Simulation summary

* NaCaBi in P-62m, hexagonal, (10-10) facet: r2SCAN meta-GGA E_surf 0.6 J/m^2
* MgZn4Se5 in P3m1: r2SCAN meta-GGA mass per unit volume 4.82 g/cm³, energy relative to competing phases 13 meV per atom, cohesive energy per atom 2.98 eV atom⁻¹
* SrAl2Se4 in Cccm: r2SCAN+rVV10 formation enthalpy -1.5 eV atom⁻¹
* LiBSe2 in I-42d, tetragonal: r2SCAN+rVV10 total magnetic moment per atom 0.0 μB/atom
* Li3Co2GaO6 in C2/m, monoclinic: r2SCAN+U, of the electrons alone, at long wavelengths Δn 0.399, refractive index 2.147
* ordered AgIn0.5Al0.5Se2 in I-4, tetragonal: HSE06 hybrid DFT calculated E_gap 1.6 eV
* Na2Ti3O7 in P21/m: r2SCANh volume per atom 12 Å^3/atom [measured: volume = 12.16 Å³/atom (diffraction)]
* monoclinic yttrium oxytungstate: Boltzmann equation in r2SCAN proportion of κ_L due to wave-like phonon tunnelling at 300 K (Boltzmann equation, r2SCAN) 11.23 %, lattice thermal conductivity anisotropy ratio κ_max/κ_min at 300 K (BTE, r2SCAN) 1.39, smallest principal value of the lattice thermal conductivity tensor at 300 K from the Boltzmann transport equation with r²SCAN 4.12 W/mK, mean relative phonon linewidth at 300 K (BTE, r2SCAN) 1.92 %, average κ_L at 300 K (BTE, r2SCAN) 4.75 W/mK